Simulation summary

Formula	Symmetry	System	observed	Theory	Atomic volume [Å³/atom]
terbium magnesium palladium hydride (Tb₄Mg₂Pd₄H)	Amm2, no. 38	without spin polarization	-	DFT-r2SCAN	20.5
hafnium niobium carbide (HfNbC₂)	R3̄m, no. 166	-	-	DFT-PBEsol	11.6
Cu2MnIn	Fm-3m	-	volume 15.02 Å³/atom (diffraction)	DFT-r2SCAN	14.7
BaAg2	Imma	-	volume 27.99 Å³/atom (293 K, diffraction)	DFT (LDA)	25.4